First-principles data

As measured, SeZn (F-43m) has a volume of 22.55 Å³/atom (diffraction). PET-OMAD-S (machine-learned potential) predicts that SeZn (space group Cmc2_1, orthorhombic) has a volume per atom of 22.4 A^3/atom.

In the lab, CuAlO2 (R-3m) at ambient pressure shows a volume of 10.04 Å³/atom (diffraction). GGA-PBEsol predicts that delafossite CuAlO2 (space group R-3m) (at 2 GPa) has a volume per atom of 9.8 A^3/atom.

GGA-PBEsol predicts that CsCl-type MoTa (1/1 SL) has a volume per atom of 16.3 A^3/atom.

r²SCAN predicts that AlMo3 (space group P4/mmm, tetragonal) has a volume per atom of 15.4 A^3/atom.

WC predicts that CN2Ta2Ti (space group P-6m2, hexagonal) has a volume per atom of 10.6 A^3/atom.

Experimentally, Li (Im-3m) has a volume of 21.05 Å³/atom (20 K, diffraction). WC predicts that body-centered cubic Li has a volume per atom of 20.1 A^3/atom.

PET-OMAD-S (machine-learned potential) gives B6Lu2Zr (space group R-3m, rhombohedral) a volume per atom of 10.4 A^3/atom.

As measured, CaCd2P2 (P-3m1) has a volume of 22.28 Å³/atom (diffraction). LDA gives CaCd2P2 (space group C2/m, monoclinic) a volume per atom of 20.9 A^3/atom.

In experiments on ZnO (P63mc) at ambient pressure, the volume is 11.90 Å³/atom (298 K, diffraction). GGA-PBE predicts that wurtzite ZnO (space group P63mc) (at 4 GPa) has a volume per atom of 12.0 A^3/atom.

Experiment gives BN (F-43m) a volume of 5.91 Å³/atom (diffraction). r²SCAN+rVV10 predicts that zinc-blende BN has a volume per atom of 5.9 A^3/atom.

When unstrained CdSe (P63mc) is measured, the volume is 28.05 Å³/atom (diffraction). Stillinger-Weber (force field) gives cubic CdSe (space group F-43m, cubic) (+0.8% equibiaxial strain in (001)) a volume per atom of 27.9 A^3/atom.

PET-OMAD-S (machine-learned potential) predicts that GeMo6Si (space group Pm-3, cubic) has a volume per atom of 14.6 A^3/atom.

As measured, SZn (F-43m) has a volume of 19.78 Å³/atom (diffraction). Stillinger-Weber (force field) predicts that zinc-blende SZn has a volume per atom of 19.7 A^3/atom.

GGA-PBE gives Ga3BAs4 (space group P-43m) a volume per atom of 21.4 A^3/atom.

Experiment gives Mg (P63/mmc) a volume of 23.79 Å³/atom (diffraction). r²SCAN+D3(BJ) gives hcp Mg (space group P63/mmc) a volume per atom of 22.1 A^3/atom.

GGA-PBE gives rock-salt HfC (space group Fm-3m) a volume per atom of 12.5 A^3/atom.